r2SCAN meta-GGA predicts that the Re-Mo-Mn compound ReMo₂Mn in F4̄3m (remark: not the ground state; doubtful) has a magnetic moment per atom of 0.5 μB/atom.
HSE06 hybrid DFT predicts that double perovskite Ba₂ScTaO₆ has a calculated min. direct gap of 4.660 eV. Measurements on Ba2ScTaO6 (Fm-3m) find a band gap of 4.66 eV (powder, diffuse reflectance).
EAM (force field) predicts that the Ti-Ni-Pt compound TiNiPt₃ in Cm has a V/N of 14 Å^3/atom.
DFT (PBEsol) predicts that NaBeN (sodium beryllium nitride) in P6₃/mmc has a heat of formation of -0.6 eV atom⁻¹.
MACE-MPA-0 (machine-learned potential) predicts that Nb₂Si₃C₅ in P3m1 has a G_VRH of 70.86 GPa, an aggregate Young's modulus Y (VRH) of 185.1 GPa, an elastic stiffness coefficient c11 of 279.2 GPa, an elastic stiffness coefficient c12 of 110.1 GPa, an elastic stiffness coefficient c13 of 109.2 GPa and an elastic stiffness coefficient c33 of 225.6 GPa.
HSE06 hybrid DFT gives the Mg-La-Zn compound MgLaZn in P6̄2m a bulk modulus of 43 GPa.
DFT (PBEsol) gives rocksaline MgMoN₂ (-0.8% uniaxial strain along [11-20]) a lowest q = 0 optical phonon frequency ν_opt (minus sign if imaginary) of 121.6 cm-1, a κ_l,avg (300 K) of 57.95 W/(m·K), a lattice thermal conductivity perpendicular to the c axis at 300 K of 72.17 W/(m·K), a κ_L,c(300 K) of 29.50 W/(m·K) and a mean phonon thermal conductivity κ_ph at 300 K, excluding phonon-isotope scattering of 71.74 W/(m·K).
HSE06 hybrid DFT predicts that La₂NiZnC (lanthanum nickel zinc carbide) in P4/mmm (remark: without LO-TO splitting) has an ω_max(Γ) of 737 cm-1.
PET-OMat-S (machine-learned potential) predicts that AuInTe₄ (gold indium telluride) in C2/m (+1.5% biaxial strain in the (001) plane) has a V/N of 31 Å^3/atom.
r2SCAN meta-GGA predicts that Sn₄ZnPbS₂Te₄ in Cm (remark: without LO-TO splitting) has an ω_max(Γ) of 302 cm-1.
DFT (PBEsol) gives the Y-Sc-Ag compound YScAg in I4mm a lowest q = 0 optical phonon frequency ν_opt (minus sign if imaginary) of 106.0 cm-1.
GFN1-xTB (tight binding) predicts that Ga₅P₃AsSb in R3m has a G_VRH of 27.55 GPa, an aggregate Young's modulus Y (VRH) of 72.17 GPa, an elastic stiffness coefficient c11 of 102.1 GPa, an elastic stiffness coefficient c12 of 49.52 GPa, an elastic stiffness coefficient c13 of 35.12 GPa and an elastic stiffness coefficient c33 of 125.3 GPa.
r2SCAN meta-GGA predicts that YScIrNi in F-43m has a resistivity ρ at 300 K of 8 uOhm cm.
DFT (PBEsol) predicts that SiO₂ in P2₁/c (+1.5% biaxial strain in the (100) plane) has a V/N of 16 Å^3/atom. In experiments on unstrained SiO2 (P3221), the volume is 12.58 Å³/atom (298 K, diffraction).
r2SCAN meta-GGA predicts that the Mg-Y-Au-Cd compound MgYAu₂Cd₂ in P3̄m1 (+1.5% biaxial strain in the (0001) plane) has a lattice parameter a of 4.796 Å, a c lattice constant of 6.485 Å, a ρ_calc of 9.407 g/cc, an average nearest-neighbour interatomic distance of 2.904 Å, a min. Cd–1NN distance of 2.779 Å and a maximum first-shell bond length around cadmium of 3.448 Å.
r2SCAN meta-GGA gives rock salt SnP a lattice parameter a of 5.551 Å, a ρ_calc of 5.813 g/cc, an average nearest-neighbour interatomic distance of 2.775 Å and an average distance between Sn and its 6 nearest neighbours of 2.775 Å. In experiments on it, a = 5.536 Å (NaCl type, high-pressure phase quenched to ambient, powder X-ray diffraction) and the density is 5.86 g/cm³ (NaCl type, high-pressure phase quenched to ambient, powder X-ray diffraction).